DFT results

crystal, space group, case, functional, remark, result, observed
cubic VSrO3, No. 221, antiferromagnetic order between adjacent (111) planes, PBE, -, density of states N(E) averaged over approximately EF ± 0.4 eV 0.344 states/eV per atom; relative energy vs. FM start -8.38 meV per V atom, -
In4Se3S, -, sheet, PBE, doubtful, directionally averaged hole effective mass (harmonic mean) 4.292 m_0, -
Al4CdO7, No. 15, -1.2% uniaxial strain parallel to [100], rSCAN, -, average volume per atom 12.1 Å3/atom, -
In2GeSiO7, No. 8, "(001) in-plane biaxial strain of +2.4%, no out-of-plane cell relaxation", PBEsol, -, theoretical VBM–CBM gap 2.02 eV, -
AlGaInN3, No. 156, -, PBEsol, doubtful, mean clamped-ion dielectric constant 6.671; polarization-averaged long-wavelength refractive index 2.583, -
FeNi3, No. 166, biaxially strained by +2% in the (0001) plane, PBEsol, -, a-axis lattice constant 2.510 Å; lattice constant c 23.91 Å; D_calc 8.855 g/cm³; mean nearest-neighbour (NN) spacing 2.463 Å; d_min(Fe–first shell) 2.462 Å; distance from iron to the furthest atom in its first coordination sphere 2.510 Å, -
Si2GeO6, No. 5, -, rigid-ion Morse (force field), -, average volume per atom 13.7 Å3/atom, -
C15 Pt2Ca, -, -, PBE, -, density of states N(E) averaged over approximately EF ± 0.2 eV 0.703 states/eV per atom; polycrystalline shear modulus in the Voigt-Reuss-Hill approximation 58.82 GPa; isotropic Young's modulus in the Voigt–Reuss–Hill (VRH) scheme 153.9 GPa; elastic stiffness c11 194.9 GPa; elastic stiffness c12 103.1 GPa; elastic stiffness c44 69.45 GPa, -
SnBaO2S, No. 123, -, PBEsol, -, D_calc 5.957 g/cm³; mean nearest-neighbour (NN) spacing 2.368 Å; a-axis lattice constant 4.238 Å; lattice constant c 4.968 Å; average of the 4 shortest interatomic distances from the Sn site 2.119 Å, -
NiTiTe4, No. 10, -, SCAN, doubtful: it includes the strain energy of another functional's geometry, E_form -0.40 eV/atom, -
LiCu2, I4/mmm, -, PBE, -, D_calc 5.876 g/cm³; mean nearest-neighbour (NN) spacing 2.532 Å; a-axis lattice constant 3.035 Å; average of the 14 shortest interatomic distances from the Li site 2.718 Å, -
Ni2YGe2, No. 139, -, WC, -, density of states N(E) averaged over approximately EF ± 0.2 eV 0.651 states/eV per atom, -
ZrCuLi2NaSe4, No. 111, -, PET-OMat-S (machine-learned potential), without LO-TO splitting, highest-frequency Γ mode without LO–TO splitting 362 cm-1, -
WRe, Cmmm, +2% biaxial strain in the (100) plane, r²SCAN, -, average volume per atom 15.6 Å3/atom, -
K2BiSbO6, R3, -1.5% biaxial strain in the (10-10) plane, PBE, -, average volume per atom 16.7 Å3/atom, -
AgZr2, No. 139, -, EAM (force field), doubtful: it relaxed to a cell whose proportions differ from the given one's by over 8%; without LO-TO splitting, highest-frequency Γ mode without LO–TO splitting 179 cm-1, -
NiPdGeSi, No. 31, -, PBE, -, density of states N(E) averaged over approximately EF ± 0.2 eV 0.256 states/eV per atom, -
cubic AlN, No. 216, biaxially strained by -0.8% in the (001) plane, PBEsol, -, min. optical phonon freq. at Γ (imag. as negative) 655.8 cm-1; mean clamped-ion dielectric constant 4.625, "unstrained AlN (zinc blende, F-43m): electronic permittivity 4.2"
Mo2NbTaC2, No. 156, -, PBEsol, -, average volume per atom 13.0 Å3/atom, -
InSc7N8, No. 12, +1.5% uniaxial strain parallel to [010], LDA, -, electron effective mass m* 0.28 m_0, -
diamond cubic Si, -, -, r²SCAN, -, average volume per atom 20.1 Å3/atom, "volume 20.02 Å³/atom (298 K, diffraction)"
ZnAg2O4, No. 88, -, HSEsol, -, theoretical VBM–CBM gap 2.18 eV, -
TiSiO4, No. 5, biaxially strained by -1% in the (010) plane, rigid-ion Morse (force field), -, average volume per atom 13.7 Å3/atom, -
ReMoSe4, No. 187, -, rev-vdW-DF2, -, E_form -0.38 eV/atom, -